Computed values

## Rh-Cu compound Rh₂Cu in I4/mmm, tetragonal
HSE06 results
volume: 13.2 Å³ per atom

## PtSbSe in Pmn21
PET-MAD-S 1.6 (machine-learned potential) results
volume: 22.7 Å³ per atom

## AgCuZnGeS₄ in I4̄, tetragonal
PBEsol results
volume: 19.5 Å³ per atom

## TlSeO₃F in P2₁/m, monoclinic
SevenNet-l3i5 (machine-learned potential) results
volume: 17.2 Å³ per atom

## InAlPAs in Pmm2, orthorhombic, -0.75% strain applied along the [001] axis
PET-MAD-S 1.6 (machine-learned potential) results
volume: 24.2 Å³ per atom

## Ti6IrBi in Pm-3
r2SCAN results
volume: 16.9 Å³ per atom

## Zr₃S₂Se₄ in P3̄m1, trigonal
LDA results
volume: 22.9 Å³ per atom

## InGa₂Te₂Se in Cm, monoclinic, (001)-plane biaxial strain: +3%
rVV10 results
volume: 33.0 Å³ per atom

## Ti-Rh-Pt compound Ti₃RhPt₂ in P4/mmm, tetragonal
TM results
volume: 15.0 Å³ per atom

## Mn-Rh-Ga compound MnRh₂Ga in Fm3̄m, cubic, -1.5% strain applied along the [001] axis
HSEsol results
volume: 13.4 Å³ per atom

## zinc yttrium selenide (ZnY₄Se₇) in Cm, monoclinic
PBEsol results
volume: 23.9 Å³ per atom

## copper gallium scandium sulfide (Cu₂GaScS₄) in I4̄2m, tetragonal
MACE-MPA-0 (machine-learned potential) results
volume: 20.3 Å³ per atom

## InGa₄P₂As₃ in R3m, rhombohedral, (0001)-plane biaxial strain: -1.2%
MACE-MPA-0 (machine-learned potential) results
volume: 23.3 Å³ per atom

## ZnCdSe2 in Cmmm
r2SCAN results
volume: 27.0 Å³ per atom

## In2B2As3Sb in Cm
r2SCAN results
volume: 21.4 Å³ per atom

## inverse perovskite Ca₃SnO
CHGNet 0.3.0 (machine-learned potential) results
volume: 23.0 Å³ per atom
observed: volume 22.59 Å³/atom (diffraction)

## CrB-type niobium monoboride, (001)-plane biaxial strain: -0.8%
PBEsol results
volume: 11.1 Å³ per atom
observed: unstrained NbB (Cmcm): volume 11.39 Å³/atom (diffraction)

## SrGeTeO₆ in P312, trigonal
r2SCAN results
volume: 13.5 Å³ per atom
observed: volume 13.34 Å³/atom (diffraction)

## Y6Zn2AlIn3 in I4mm
PBEsol results
volume: 23.8 Å³ per atom

## Ga₂BP₃ in P3m1, trigonal, +1.2% strain applied along the [0001] axis
r2SCAN results
volume: 17.5 Å³ per atom

## InAl3SbAs3 in Pm
PBEsol results
volume: 25.6 Å³ per atom

## W-Al compound WAl in Pm3̄m, cubic
EAM (force field) results
volume: 16.3 Å³ per atom

## Ba-Ir-Cd compound BaIr₂Cd in R3̄m, rhombohedral
LDA results
volume: 24.9 Å³ per atom

## lithium magnesium gallium oxide (LiMgGaO₃) in Imm2, orthorhombic
r2SCAN results
volume: 8.8 Å³ per atom

## Cd4SSe3 in I-42m
PET-OMat-S (machine-learned potential) results
volume: 28.9 Å³ per atom

## Cu3AsSe3S in R3m, at 4 GPa
r2SCAN results
volume: 19.6 Å³ per atom

## potassium strontium mercury phosphide (KSrHgP) in F4̄3m, cubic
r2SCAN+D3(BJ) results
volume: 27.7 Å³ per atom

## Al₅BN₆ in P31m, trigonal, +2% strain applied along the [0001] axis
PBEsol results
volume: 9.7 Å³ per atom

## tungsten titanium carbide (WTiC₂) in P31m, trigonal
rev-vdW-DF2 results
volume: 11.2 Å³ per atom

## Mg-Nb-Ir compound MgNb₂Ir₃ in P4/mmm, tetragonal
AM05 results
volume: 15.4 Å³ per atom

## Pt-Al compound Pt₅Al₃ in Cmmm, orthorhombic
r2SCAN results
volume: 14.6 Å³ per atom

## Nb-Ni-Al compound NbNiAl₂ in Pmmn, orthorhombic
r2SCAN results
volume: 14.5 Å³ per atom